According to vdW-DF2, B1 scandium nitride has a volume of 12.0 Å3/atom. When it is measured, the volume is 10.94 Å³/atom (diffraction).
At the r2SCAN meta-GGA level, nine-layer rhombohedral barium ruthenate shows a volume of 13.8 Å3/atom. As measured, it has a volume of 13.78 Å³/atom (diffraction).
At the GGA-PBEsol level, manganese orthosilicate olivine shows a volume of 11.3 Å3/atom. In experiments on it, the volume is 11.62 Å³/atom (diffraction).
At the GGA-PBEsol level, rhombohedral Ni3TeO6 (nickel orthotellurate) (#146) shows a volume of 10.2 Å3/atom. Experiment gives Ni3TeO6 (R3) a volume of 10.37 Å³/atom (292 K, diffraction).
According to GGA-PBE, fluorite-type lutetium dihydride (#225) has a volume of 10.5 Å3/atom. When it is measured, the volume is 10.62 Å³/atom (diffraction).
At the RPBE level, tetragonal Au2Er (#139) shows a volume of 21.4 Å3/atom. Measurements on it find a volume of 19.94 Å³/atom (diffraction).
At the BLYP level, B2 PdSc shows a volume of 18.9 Å3/atom. As measured, PdSc (Pm-3m) has a volume of 17.69 Å³/atom (diffraction).
According to revTPSS, cementite-type Pd3Si has a volume of 14.2 Å3/atom.
At the optB86b-vdW level, marcasite-type iron diselenide (#58) shows a volume of 16.4 Å3/atom. In experiments on it, the volume is 16.48 Å³/atom (50 K, diffraction).
At the PBE0 level, B1 rubidium chloride shows a volume of 36.8 Å3/atom. In experiments on it, the volume is 35.63 Å³/atom (diffraction).
At the vdW-DF2 level, tongbaite (chrome carbide) shows a volume of 9.3 Å3/atom. Experimentally, it has a volume of 9.02 Å³/atom (diffraction).
At the RPBE level, orthorhombic Tl3PS4 (thallium tetrathiophosphate) (#62) (remark: it relaxed far from the starting structure) shows a volume of 36.6 Å3/atom. Experimentally, it has a volume of 26.53 Å³/atom (diffraction).
According to revPBE, delafossite cuprous ferrite has a volume of 11.9 Å3/atom. As measured, it has a volume of 11.41 Å³/atom (diffraction).
According to r²SCAN+D4, monoclinic Pb4B2O10S (#14) has a volume of 14.6 Å3/atom. Experiment gives Pb4B2O10S (P21/c) a volume of 14.55 Å³/atom (294 K, diffraction).
At the AM05 level, dolerophanite (copper oxysulfate) shows a volume of 12.2 Å3/atom. In experiments on Cu2O(SO4) (C2/m), the volume is 11.94 Å³/atom (diffraction).
At the vdW-DF3-opt2 level, Cr5Ge3 (I4/mcm) shows a volume of 12.5 Å3/atom.
According to r²SCAN+rVV10, cubic USi3 (uranium trisilicide) (#221) has a volume of 16.2 Å3/atom. Measurements on it find a volume of 16.36 Å³/atom (diffraction).
At the r²SCAN0 level, CaMg2Bi2 (P-3m1) shows a volume of 29.8 Å3/atom. Experimentally, it has a volume of 29.57 Å³/atom (173 K, diffraction).
According to GGA-PBEsol, monoclinic bismuth(III) oxide has a volume of 16.3 Å3/atom. Experiment gives it a volume of 16.47 Å³/atom (diffraction).
At the PBE+D3 level, A15 Zr3Au (Pm-3n) shows a volume of 20.2 Å3/atom. Measurements on it find a volume of 20.64 Å³/atom (diffraction).
According to PBE+D3, hexagonal Ti5Ge3 (#193) has a volume of 15.6 Å3/atom. As measured, it has a volume of 16.06 Å³/atom (diffraction).
At the PBE+D3 level, cubic Laves phase Al2Gd shows a volume of 19.8 Å3/atom.
At the OFR2 level, rhombohedral Th3N4 (thorium(IV) nitride) (#166) shows a volume of 16.6 Å3/atom. Experiment gives Th3N4 (R-3m) a volume of 16.96 Å³/atom (diffraction).
At the RPBE level, rock-salt europium selenide shows a volume of 30.0 Å3/atom. In the lab, EuSe (Fm-3m) shows a volume of 29.66 Å³/atom (diffraction).
According to HSE06+D3, alpha-scandium has a volume of 23.6 Å3/atom. Measurements on it find a volume of 24.97 Å³/atom (diffraction).
At the r2SCAN meta-GGA level, cubic Bi2Rb (#227) shows a volume of 37.2 Å3/atom.
At the rev-vdW-DF2 level, tetragonal CuBaTeF (#129) shows a volume of 22.7 Å3/atom.
At the revPBE+D3 level, KB3O5 (P21/c) shows a volume of 12.3 Å3/atom.
According to GGA-PBEsol, monoclinic Sn2P2Se6 (tin selenohypodiphosphate) (#14) has a volume of 24.6 Å3/atom. In the lab, it shows a volume of 25.23 Å³/atom (diffraction).
According to r2SCAN meta-GGA, monoclinic BiCsGeS4 (#14) has a volume of 29.7 Å3/atom. Measurements on BiCsGeS4 (P21/c) find a volume of 28.72 Å³/atom (153 K, diffraction).
According to SCAN, CsCdAuS2 (Cmme) has a volume of 28.5 Å3/atom. Measurements on it find a volume of 27.93 Å³/atom (diffraction).
According to PBE+D3, spinel zinc ferrite has a volume of 10.8 Å3/atom. Experiment gives it a volume of 10.74 Å³/atom (diffraction).